First-principles data

When anatase titania in I4₁/amd, tetragonal is calculated with HSEsol, the theoretical smallest direct gap is 3.860 eV. As measured, TiO2 (I41/amd) has a smallest direct gap of 3.5 eV (anatase).

We ran PBE0 on diamond (carbon) (+1.6% [001] uniaxial strain) and found that its theoretical smallest direct gap is 7.549 eV. In the lab, unstrained C (diamond, Fd-3m) shows a smallest direct gap of 7.3 eV (298 K).

When B1 barium selenide (under 4 GPa pressure) is calculated with LDA (VWN), the theoretical smallest direct gap is 1.790 eV. When BaSe (NaCl type, Fm-3m) at ambient pressure is measured, the smallest direct gap is 3.66 eV (single crystal, 2 K, direct gap at X point).

When zinc-blende AlAs in F-43m (-0.5% uniaxial strain along [111]) is calculated with DFT-PBE, the theoretical smallest direct gap is 2.063 eV. When unstrained AlAs (F-43m) is measured, the smallest direct gap is 3.02 eV.

We ran DFT-HSE06 on Cs₂PbCl₆ (cesium hexachloroplumbate(IV)) in Fm-3m, cubic (-2.4% biaxial strain parallel to (001)) and found that its theoretical smallest direct gap is 2.379 eV.

We ran GW (G0W0@PBE) on HgF2 in Fm-3m (on the lattice of CdF2) and found that its theoretical smallest direct gap is 2.829 eV.

When Li2O in Fm-3m is calculated with GW (G0W0@LDA), the theoretical smallest direct gap is 8.209 eV.

We ran HSE06@PBE on MoMgN₂ in P6₃/mmc, hexagonal (ε_biax = +2% in the (0001) plane, all other strains zero) and found that its theoretical smallest direct gap is 2.213 eV.

We ran DFT-r2SCAN on AlInN₂ in R3m, rhombohedral (-0.8% biaxial strain parallel to (0001)) and found that its theoretical smallest direct gap is 1.221 eV. Measurements on Al0.5In0.5N (alloy, wurtzite, P63mc) find an optical gap of 2.56 eV (film, sputtered on sapphire, degenerate n-type 10^20-10^21 cm-3, Burstein-Moss shifted).

We ran GW (G0W0@PBE) on 2H-SnS2 in P-3m1 (-1.6% biaxial strain in the (0001) plane) and found that its theoretical smallest direct gap is 2.642 eV. In the lab, unstrained SnS2 (CdI2 type (C6), P-3m1) shows a smallest direct gap of 2.88 eV (direct transition, optical absorption).

We ran GW (G0W0@PBE) on zinc-blende boron phosphide and found that its theoretical smallest direct gap is 4.331 eV. Experimentally, BP (F-43m) has a smallest direct gap of 4.25 eV (film, photo- and electroreflectance).

We ran PBE0 on BN in P-6m2 (at 3 GPa) and found that its theoretical smallest direct gap is 6.478 eV. As measured, BN (hexagonal layered, P63/mmc) has a smallest direct gap of 6.36 eV (film, 300 K, photocurrent excitation spectroscopy).

We ran DFT-PBEsol on fluorite-type strontium chloride and found that its theoretical smallest direct gap is 5.346 eV. When it is measured, the band gap is 7.5 eV.

We ran GW (G0W0@PBEsol) on AlN in F-43m and found that its theoretical smallest direct gap is 5.755 eV. When AlN (F-43m) is measured, the smallest direct gap is 5.93 eV (film, spectroscopic ellipsometry).

When NaCl-type barium sulphide is calculated with GW (G0W0@LDA), the theoretical smallest direct gap is 3.679 eV. In experiments on it, the smallest direct gap is 3.94 eV (NaCl structure, 2 K, at X).

We ran GW (G0W0@PBE) on Al₂InN₃ in P3m1, trigonal and found that its theoretical smallest direct gap is 2.217 eV.